Calculated properties

Crystal & Symmetry & System & Method & Remark & Result & lab value \\
\hline
PdCo2Fe3 & Cmmm, No. 65 & - & PBEsol & - & net spin moment 2.1 Bohr magnetons per atom & - \\
VMoS4 & P-3m1, No. 164 & - & PBE+D3(BJ) & - & unit-cell parameter a 3.147 Å; unit-cell parameter c 23.65 Å; theoretical density 4.507 g/cc; mean NN distance 2.372 Å & - \\
Co3Pd & Pm-3m, No. 221 & - & PBE & - & formation energy from the elements 0.1 eV atom⁻¹ & - \\
ScNiZn & Cmcm & - & r2SCAN+rVV10 & - & volume per atom 15 Å³ per atom & - \\
cubic lanthanum orthochromite & - & - & PBEsol & not the ground state & net spin moment 0.6 Bohr magnetons per atom & - \\
FeCoB & Cm & - & PBEsol & - & formation energy from the elements -0.3 eV atom⁻¹ & - \\
ZrSiC2 & P3m1 & - & PBE & - & calculated band gap 0.6 eV & - \\
Al6Ni2WTi3 & P2/m, No. 10 & - & PET-OMat-S (machine-learned potential) & - & bulk modulus 135 GPa & - \\
NbHfC2 & P4/mmm, No. 123 & - & PBE & - & density of states N(E) averaged over approximately EF ± 0.2 eV 0.296 states/eV per atom; mean Fermi velocity ⟨vF⟩ 7.115 10⁵ m/s & - \\
CdI2-type zirconium(IV) selenide & - & - & HSE03 & - & calculated band gap 0.8 eV & band gap = 1.12 eV (single crystal, optical absorption) \\
cadmium dichloride (CdCl2) & - & two-dimensional crystal & PBEsol & - & formation energy from the elements -1.1 eV atom⁻¹ & - \\
TiPdSi2 & Pmc21 & -2.4% uniaxial strain along [001] & PBE & - & volume per atom 15 Å³ per atom & - \\
rock-salt LaAs & Fm-3m & - & PBE+D3 & - & bulk modulus 67 GPa & bulk modulus = 92 GPa \\
Al2Ni & P-3m1, No. 164 & +1% biaxial strain in the (0001) plane & MS2 & - & density of states N(E) averaged over approximately EF ± 0.2 eV 0.406 states/eV per atom; strain-induced change in total energy 2.154 meV per atom; average of the two in-plane principal stresses (tension taken as positive) 2.374 GPa & - \\
Mn2PI & R-3m & - & AM05 & not the ground state & net spin moment 1.3 Bohr magnetons per atom & - \\
scandium orthoaluminate (ScAlO3) & R-3c, No. 167 & at 2.5 GPa & PBEsol & - & unit-cell parameter a 5.103 Å; unit-cell parameter c 12.36 Å; theoretical density 4.288 g/cc; mean NN distance 1.903 Å; ⟨dNN⟩ (Sc site, 3-fold coordination) 2.018 Å & ScAlO3 (perovskite, Pnma) at ambient pressure: density = 4.28 g/cm³ \\
ordered Ga0.25Al0.75N & Cm, No. 8 & - & PBE+D3 & - & volume per atom 11 Å³ per atom & - \\
Bi2CrO6 & I-42m & - & MACE-MPA-0 (machine-learned potential) & - & volume per atom 15 Å³ per atom & - \\
CdZnTe2 & R3m & -3.6% biaxial strain in the (0001) plane & PBE & - & calculated minimum direct energy gap 0.571 eV & - \\
MnFe2 & C2/m & +0.75% biaxial strain in the (001) plane & PBEsol & doubtful & strain-induced change in total energy 1.825 meV per atom & - \\
ordered Mg0.5Cd0.5S0.5Te0.5 & P3m1, No. 156 & +3% biaxial strain in the (0001) plane, other dimensions held & PET-OMAD-S (machine-learned potential) & without LO-TO splitting & ω_max(Γ) 315 cm^-1 & - \\
Ti2Cu2Ag & R3m, No. 160 & - & EAM (force field) & - & bulk modulus 101 GPa & - \\
Ti3IrSi4 & Pm & - & LDA (VWN) & - & calculated band gap 0.0 eV & - \\
NaCl-type indium(II) selenide & - & - & r2SCAN & - & volume per atom 25 Å³ per atom & - \\